Crystal & Space group & System & lab value & Theory & Remark & Volume [Å³ per atom] \\
\hline
rhombohedral Ba4Zn2Al & R-3m, No. 166 & - & - & MACE-MPA-0 (machine-learned potential) & - & 39 \\
Mn2Ga5 & P4/mbm & - & volume 15.19 Å³/atom (293 K, diffraction) & MACE-MPA-0 (machine-learned potential) & - & 15 \\
rhombohedral HfZr3S6Se2 & R-3m, No. 166 & - & - & DFT (r2SCAN) & - & 24 \\
monoclinic HfZr2MoN4 & C2, No. 5 & - & - & DFT-PBEsol & - & 11 \\
monoclinic C6H11Cl3O2 & P2_1/c, No. 14 & 2 GPa & C6H11Cl3O2 (P21/c) at ambient pressure: volume 10.45 Å³/atom (223 K, diffraction) & r2SCAN+D4 & - & 9 \\
tetragonal CrIn & P4/nmm, No. 129 & - & - & SCAN+rVV10 & not the ground state; doubtful & 17 \\
cubic Sc2PdZn & Fm-3m, No. 225 & - & - & DFT (r2SCAN) & - & 18 \\
tetragonal Pt5NiAu4 & P4/mmm, No. 123 & - & - & EAM (force field) & doubtful: it relaxed to a cell whose proportions differ from the given one's by over 8% & 15 \\
tetragonal CaSc2Te4 & I422, No. 97 & - & - & MS-B86bl & - & 36 \\
orthorhombic Hg6SSe2Te3 & Pmm2, No. 25 & - & - & DFT (LDA) & - & 30 \\
tetragonal CsAuBr2I & I4/mmm, No. 139 & - & - & B1WC & - & 36 \\
CrB-type NbB & - & (001) in-plane biaxial strain of +1.5% & unstrained NbB (Cmcm): volume 11.39 Å³/atom (diffraction) & DFT-PBEsol & - & 11 \\